Benchmark for C16H12N2O2 (P-1)

Volume: calculated: r²SCAN+rVV10 8.85 Å³/atom | experiment: 9.50 Å³/atom (295 K, diffraction)